YB6 in Pm-3m | r2SCAN+D3 | longitudinal acoustic velocity (v_L): 8.92 km/s | shear wave velocity: 4.83 km/s | T_Debye: 687 K; vs observed: Debye temperature 922 K
Ti2AlC MAX phase | OFR2 | longitudinal acoustic velocity (v_L): 8.71 km/s | shear wave velocity: 5.46 km/s | T_Debye: 747 K; vs observed: longitudinal speed of sound 8.59 km/s (polycrystal, resonant ultrasound spectroscopy), transverse speed of sound 5.423 km/s (polycrystal, resonant ultrasound spectroscopy), Debye temperature 741 K (211 MAX phase, from elastic constants)